Computed values

## silicon mononitride (space group Pnnm, #58), 8 GPa
TM results
volume: 12 Å³/atom

## B19 PtV, +3.6% [100] uniaxial strain
r2SCAN meta-GGA results
volume: 14 Å³/atom
measured: unstrained PtV (P4/mmm): volume 14.08 Å³/atom (diffraction)